DFT results

When PtFe (P4/mmm) is measured, the formation enthalpy is -46 kJ/mol, or -0.2384 eV/atom (high-temperature direct synthesis calorimetry).
Task: estimate the DFT (PBEsol) result for PtFe [#166].
Answer: enthalpy of formation -0.09 eV/atom